- CaMg2N2 (P-3m1), -2.25% uniaxial strain along [0001], other dimensions held: GLLB-SC theoretical smallest valence-to-conduction band gap at the same k-point 4.401 eV; vs lab value: unstrained CaMg2N2 (P-3m1): band gap 3.25 eV (powder, optical reflectance)
- Ag2WS4 (I-42m), on the lattice of Ag2WSe4: DD-r²SCANH theoretical smallest valence-to-conduction band gap at the same k-point 3.044 eV